Task: estimate the PBE+D3(BJ) result for trigonal HfZrSSeTe2 (P3m1) (1 + 1 superlattice).
Answer: mean density of states in a window of roughly ±0.4 eV centred on EF 0.237 states/eV per atom

Task: estimate the PBEsol result for orthorhombic YMnCo (Imma).
Answer: mean density of states in a window of roughly ±0.4 eV centred on EF 1.091 states/eV per atom, spin polarization near the Fermi level -6.21 % and largest single-site spin moment (m_max) 2.165 μB

Q: What does optB88-vdW give for a two-dimensional (2D) nanosheet of InS (indium monosulfide)?
A: The E_vac − E_CBM is 4.93 eV.

Task: estimate the MACE-MPA-0 (machine-learned potential) result for cubic barium plumbate (Pm-3m).
Answer: formation energy -1.83 eV atom⁻¹

Task: estimate the PBE result for monoclinic Cd3SSeTe (Cm) (remark: doubtful).
Answer: hole effective mass mh* harmonically averaged over directions 0.153 m_0

Q: What does SevenNet-0 (machine-learned potential) give for hexagonal CrSiMo2N4 (P-6m2) (1 + 1 superlattice)?
A: The volume per atom is 9.4 Å³ per atom.

Q: What does PBE give for tetragonal In2GaAlAs4 (P-4m2) (remark: doubtful: it includes the strain energy of another functional's geometry)?
A: The formation energy is -0.30 eV atom⁻¹.

Task: estimate the PBEsol result for monoclinic Co2NiCu (P2/m).
Answer: cell parameter a 4.247 Å, b lattice parameter 2.453 Å, cell length c 4.306 Å, calculated density 9.402 g/cc, ⟨dNN⟩ 2.452 Å and β angle of the conventional unit cell 109.0 deg

Q: What does rev-vdW-DF2 give for a two-dimensional (2D) nanosheet of MoSSe (remark: doubtful)?
A: The IP is 5.49 eV.

Q: What does rev-vdW-DF2 give for a two-dimensional (2D) nanosheet of GeSb2S4 (two layers, turned 180°, S over a deeper S)?
A: The cell parameter a is 3.848 Å, the ⟨dNN⟩ is 2.657 Å, the thickness between the outermost atoms is 22.85 Å and the spacing d between monolayer centers in the bilayer is 12.82 Å.

Task: estimate the PBEsol result for Cd4S2TeSe (P-4m2) (1 + 1 superlattice).
Answer: arithmetic mean of the Voigt and Reuss shear moduli 15.36 GPa, isotropic Young's modulus in the Voigt–Reuss–Hill (VRH) scheme 42.01 GPa, elastic modulus C11 80.70 GPa, elastic modulus C12 32.57 GPa, elastic modulus C13 46.51 GPa and elastic modulus C33 63.21 GPa

Q: What does MACE-MPA-0 (machine-learned potential) give for YBiSc2O6 (P-3m1) (1 + 1 superlattice)?
A: The arithmetic mean of the Voigt and Reuss shear moduli is 55.67 GPa, the isotropic Young's modulus in the Voigt–Reuss–Hill (VRH) scheme is 146.9 GPa, the largest normal-mode wavenumber at the simulation cell's Brillouin-zone center is 642.6 1/cm, the Poisson's ratio νH in the Hill approximation is 0.319, the longitudinal acoustic velocity (polycrystalline average) is 6.119 km s⁻¹ and the S-wave velocity of the polycrystalline material is 3.154 km s⁻¹.

Task: estimate the PET-OMat-S (machine-learned potential) result for trigonal Ti2NbVCr2N6 (P3m1) (1 + 1 superlattice).
Answer: volume per atom 9.4 Å³ per atom

Q: What does r2SCAN+D3(BJ) give for trigonal HfTiSe2S2 (P3m1)?
A: The theoretical bandgap is 0.30 eV.

Task: estimate the PBE result for a two-dimensional (2D) nanosheet of NiBr2 (nickel(II) bromide).
Answer: E_vac − E_CBM 5.10 eV

Q: What does PBE give for trigonal Cd2Zn2Se2TeS (P3m1) (2 + 2 superlattice) (remark: doubtful: it includes the strain energy of another functional's geometry)?
A: The formation energy is -0.61 eV atom⁻¹.

Task: estimate the PBE+D3(BJ)+SOC result for a sheet of GaCBr (two layers, turned 180°, Br over Ga) (remark: doubtful).
Answer: mean density of states in a window of roughly ±0.2 eV centred on EF 0.135 states/eV per atom

Q: What does PBE give for FeSeS (P2/m) (1 + 1 superlattice)?
A: The volume per atom is 15.5 Å³ per atom.

Task: estimate the PBE result for monoclinic Na2BiSbS3Te (Cm) (1 + 1 superlattice).
Answer: hole effective mass mh* harmonically averaged over directions 0.657 m_0

Task: estimate the PBEsol result for Ta4Si3Ge (Pmmm).
Answer: formation energy -0.25 eV atom⁻¹

Task: estimate the SCAN result for tetragonal Bi2O2Te (bismuth oxytelluride) (I4/mmm).
Answer: mean density of states in a window of roughly ±0.4 eV centred on EF 0.053 states/eV per atom

Task: estimate the HSE06@PBE result for AgGaSeS (I212121) (1 + 1 superlattice).
Answer: theoretical bandgap 1.66 eV
When AgGaSeS (alloy, I-42d) is measured, the band gap is 2.33 eV (nanostructure, UV-vis absorption edge extrapolation).

Q: What does PET-OMAD-S (machine-learned potential) give for tetragonal MoWGe2Si2 (P4mm) (2 + 2 superlattice)?
A: The volume per atom is 14.1 Å³ per atom.

Q: What does PBE give for tetragonal Ba2F2IBr (P4mm) (1 + 1 superlattice) (remark: doubtful)?
A: The cell length c is 8.235 Å.